Crystal & Space group & Case & Functional & Remark & Result & experiment \\
\hline
Ta$_2$Mo$_3$S$_{10}$ & Cm, No. 8 & 2D sheet, 2 layers & rVV10 & - & energy of cleavage 0.52 J/m^2 & - \\
SnGe$_5$Se$_{12}$ & C2, No. 5 & - & HSE06 & - & calculated VBM–CBM gap 2.40 eV & - \\
TaNi9Sb2 & P4/mmm & - & GGA-PBEsol & - & N(E) within ~0.4 eV of E$_F$ 0.661 states/eV per atom & - \\
Ag$_6$Al & R$\bar{3}$, No. 148 & - & LDA & - & N(E) within ~0.2 eV of E$_F$ 0.310 states/eV per atom & - \\
Sr$_2$BaCa$_3$N$_2$Sb$_2$ & Fmmm, No. 69 & - & PET-OMat-S (machine-learned potential) & - & K$_0$ 49 GPa & - \\
CaMgY$_2$ & P4/mmm, No. 123 & (110) surface, 5.3 Å film & GGA-PBEsol & - & WF 3.12 eV & - \\
Ca$_2$CdSbBi & Cmc2$_1$, No. 36 & (100) surface, 4.7 Å film & HSE06 & - & calculated E$_g$ (direct) 1.179 eV & - \\
HfZr$_2$NbN$_4$ & R$\bar{3}$m, No. 166 & C incorporated on the N sublattice (C$_{\mathrm{N}}$) (next to 3 Hf and 3 Zr), 25% C & HSE06 & - & N(E) within ~0.4 eV of E$_F$ 0.240 states/eV per atom & - \\
V$_{10}$Mo & C2/m, No. 12 & (100) surface, 5.3 Å film & GGA-PBEsol & - & γ$_{surf}$ 3.09 J/m^2 & - \\
Hf$_3$TiN$_4$ & Cmmm, No. 65 & neutral N vacancy (V$_{\mathrm{N}}$) (next to 4 Hf and 2 Ti), 32-atom cell & r²SCAN & - & average outward relaxation of the first-neighbor shell around the defect 0.044 angstrom; largest host-atom relaxation distance 0.090 angstrom & - \\
Ba$_2$SrCaS$_4$ & Cmmm, No. 65 & - & GAM & - & heat of formation -1.77 eV/atom & - \\
CsKO2 & C2/c & neutral K vacancy, 32-atom cell, from the pure elements & r²SCAN & doubtful: the cell's symmetry or starting geometry may have kept it from a lower structure & E$_f$ 2.22 eV & - \\
YTi$_2$Rh$_2$ & I4/mmm, No. 139 & (100) surface, 6.3 Å film & HSE06 & doubtful: it includes the strain energy of another functional's geometry & γ$_{surf}$ 1.74 J/m^2 & - \\
Ag$_4$Co$_3$IrTe$_8$ & R$\bar{3}$m, No. 166 & - & GGA-PBEsol & - & K$_0$ 65 GPa & - \\
Ti2VO6 & C222 & Pd substituting for V, 1 in 4 & HSE06 & - & substitution energy E$_{sub}$ 6.59 eV & - \\
PtGaAl$_4$ & I4$_1$/amd, No. 141 & (110) surface, 6.3 Å film & GGA-PBEsol & - & N(E) within ~0.2 eV of E$_F$ 0.459 states/eV per atom & - \\
NaTaN$_2$ & I$\bar{4}$2d, No. 122 & - & HSE12s & - & calculated VBM–CBM gap 3.87 eV & - \\
TiAl$_2$ & P2/m, No. 10 & - & r²SCAN & - & mean atomic volume 15.7 A^3/atom & TiAl2 (Cmmm): volume 16.09 Å³/atom (diffraction) \\
Mg2Zn3Se4Te & R3m & (11-20) surface, 4.1 Å film & WC & - & ionisation energy 5.84 eV & - \\
CaBiO2I & I4mm & (100) surface, 9.9 Å film & HSE06 & - & electron affinity (EA) 3.28 eV & - \\
SiTe$_2$ & P4$_1$2$_1$2, No. 92 & - & PET-MAD-S 1.6+D3(BJ) (machine-learned potential) & - & mean atomic volume 32.5 A^3/atom & - \\
Y$_3$Ag$_8$ & C2/m, No. 12 & (100) surface, 9.1 Å film & HSE06 & - & WF 3.62 eV & - \\
Zn$_2$SnSe$_4$ & P$\bar{4}$2m, No. 111 & neutral Sn self-interstitial (Sn$_{\mathrm{i}}$), 28-atom cell, from the pure elements & r²SCAN & - & E$_f$ 2.38 eV & - \\
CuAlSe$_2$ & P4$_2$/m, No. 84 & (101) surface, 4.2 Å film & LDA & - & ionisation energy 5.26 eV & - \\